Measurements on ZrB2 (P6/mmm) find a volume of 10.18 Å³/atom (diffraction). Calculations on AlB2-type ZrB2 (P6/mmm) with PET-OMAD-S (machine-learned potential) yield an average volume per atom of 10.1 Å³/atom. With PW91, we obtain for perovskite KMgF3 (Pm-3m) (at 9 GPa) a theoretical minimum direct energy gap of 8.447 eV. Calculations on alpha-CsHF2 (I4/mcm) with DFT (PBEsol) yield an average volume per atom of 18.0 Å³/atom. Calculations on tetragonal ZrO2 (uniaxially strained by +3% along [110]) with DFT (PBEsol) yield an electron effective mass of 0.73 m₀.